DFT (PBE) run on low cristobalite (SiO₂) finished: calculated direct gap Eg,dir = 5.532 eV [experimental value: SiO2 (P42/mnm): optical gap = 8.75 eV (single crystal, 290 K, optical absorption threshold)]
DFT (PBEsol) run on Ta₂O₅ [Cmmm, #65], starting from the P2/m structure finished: E − E(Cmmm) = 0.00 meV per atom